We ran HSE06 on V(Si) (q = 0) (next to 1 Ge and 3 Si) in ordered Si0.875Ge0.125 (P-43m, cubic) (32 atoms per supercell) (remark: doubtful) and found that its net spin magnetization integrated over the cell is 0.500 Bohr magnetons and its largest atomic spin magnetic moment is 0.102 Bohr magnetons.
We ran vdW-DF-cx on ordered Hf0.5Zr0.5 (R-3m, rhombohedral) and found that its calculated band gap is 0.00 eV.
We ran r²SCAN on InAlO3 (Cm, monoclinic) and found that its a is 12.07 Å, its lattice parameter b is 3.135 Å and its lattice constant c is 5.908 Å.
We ran r²SCAN on Ag2CuAl (Cm, monoclinic) and found that its minimum interatomic distance is 2.518 Å.
When Mg4Sn3SiN8 (P3m1, trigonal) is calculated with PBEsol (remark: doubtful), the G_Hill is 61.21 GPa, the polycrystalline Young's modulus (Hill) is 158.7 GPa, the elastic modulus C11 is 228.6 GPa, the elastic modulus C12 is 102.9 GPa, the elastic modulus C13 is 74.09 GPa and the elastic modulus C33 is 212.0 GPa.
When CuAu-ordered Ga0.5Al0.5N is calculated with PBE, the calculated largest gap near E_F is 2.660 eV and the calculated occupied-unoccupied gap is 2.660 eV.
When β-NaFeO2-type magnesium silicon nitride is calculated with HSE06, the calculated band gap is 5.53 eV. As measured, it has a band gap of 5.6 eV (wurtzite-type superstructure, orthorhombic, powder, X-ray absorption and emission spectroscopy).
When a (110) film of AlNi (thickness: approx. 10 Å) is calculated with PBE, the work function φ is 4.76 eV.
When a sheet of ε-indium monoselenide (1 monolayer) is calculated with PBE+D3, the energy of cleavage is 0.28 J m-2.
When a sheet of YBiTe3 (R3m) (1 layer) is calculated with HSE06@PBE, the calculated minimum vertical band gap is 1.843 eV.
When laitakarite (Bi4Se3) (biaxially strained by +0.8% in the (0001) plane) is calculated with HSE06, the calculated occupied-unoccupied gap is 0.101 eV.
When the (100) face of Ag2InAlSe4 (I-4, tetragonal) (slab thickness = 12.0 Å) is calculated with HSE06@PBE, the ionisation energy is 6.40 eV.
When the (100) face of Na2CdSnTe4 (I-42m, tetragonal) (slab thickness = 8.2 Å) is calculated with PET-OMAD-S (machine-learned potential), the surface energy σ is 0.15 J m-2.
When CdI2-type platinum diselenide is calculated with LDA (remark: doubtful: it includes the strain energy of another functional's geometry), the E_f is -0.42 eV per atom.
When the (010) face of hafnium orthosilicate (Cmmm, orthorhombic) (slab thickness = 9.8 Å) is calculated with PBE, the ionisation energy is 6.91 eV.
When the (11-20) face of Co2Al (P-3m1, trigonal) (slab thickness = 7.9 Å) is calculated with PBEsol, the magnetic moment is 0.72 μB per atom.
When the (001) surface of GeSiO4 (P21/c) (4.7 Å film) is calculated with PBEsol, the CBM depth below vacuum is 4.00 eV.
When SnSiO4 (C2221) is calculated with HSEsol, the calculated band gap is 4.78 eV.
We ran PET-MAD-S 1.6 (machine-learned potential) on divanadium nitride (I4_1/amd, tetragonal) and found that its average volume per atom is 10.5 Å³/atom.
We ran rev-vdW-DF2 on a sheet of ScSb3Se2Te4 (Pm, monoclinic) (1 monolayer) (remark: doubtful) and found that its CBM depth below vacuum is 4.74 eV.
When a (100) film of hafnium dioxide (thickness: approx. 10 Å) is calculated with PBE, the ionisation energy is 7.13 eV.
We ran rev-vdW-DF2 on a sheet of MnFeTe2 (P-4m2, tetragonal) (2-layer stack) and found that its mean nearest-neighbour (NN) spacing is 2.572 Å, its vertical height h between the lowest and highest atoms is 10.10 Å and its mean layer spacing is 6.460 Å.
When Nb substituting for Ta (next to 3 S and 3 Se) in TaWS2Se2 (P3m1) (1 in 6) is calculated with optB88-vdW (remark: doubtful: it includes the strain energy of another functional's geometry), the substitutional energy is 0.06 eV.
When V(O) (q = 0) (2-fold site) in bismuth chromite (R32, rhombohedral) (30 atoms per supercell) is calculated with HSE06, the calculated largest gap near E_F is 0.953 eV, the calculated occupied-unoccupied gap is 0.953 eV, the net spin magnetization integrated over the cell is 18 Bohr magnetons and the largest atomic spin magnetic moment is 2.986 Bohr magnetons. In the lab, undoped BiCrO3 (C2/c) shows a band gap of 2.7 eV (approximate value).
When SnPtS3Se (Pm) is calculated with LDA, the direction-averaged hole mass m_h (harmonic mean) is 0.335 m_0.
We ran PBE on the (10-10) face of CaGa2 (P6_3/mmc, hexagonal) (slab thickness = 15.7 Å) and found that its DOS near E_F (about ±0.2 eV) is 0.509 states/eV per atom.
We ran PBE on a sheet of arsenic nitride and found that its ionisation energy is 5.09 eV.
When the (100) face of NbW (Cmmm, orthorhombic) (slab thickness = 8.1 Å) is calculated with PBE, the work function φ is 3.87 eV.
We ran r2SCAN+rVV10 on a sheet of BiAs2Sb3Se4Te5 (remark: doubtful: it includes the strain energy of another functional's geometry) and found that its E_mix (reference: Bi3Sb3Se4Te5 and As3Sb3Se4Te5 sheets of the same type) is 6.619 meV per atom.
We ran PBE on the (110) face of CsCl-type ruthenium monosilicide (Pm-3m, cubic) (slab thickness = 10.2 Å) (remark: doubtful: it includes the strain energy of another functional's geometry) and found that its surface energy σ is 1.51 J m-2.
We ran PBE on a neutral Ti-on-Sr antisite (20-fold site) in NaSr2LaTi4O12 (P-42m) (40-atom cell) (remark: doubtful: the moment doesn't fit the electron count, so bands are partly filled on this k-mesh) and found that its net spin magnetization integrated over the cell is 1.554 Bohr magnetons and its largest atomic spin magnetic moment is 0.367 Bohr magnetons.
We ran r²SCAN on a neutral Hf vacancy in a sheet of HfZrSe4 (24-atom cell) and found that its work function φ is 6.18 eV.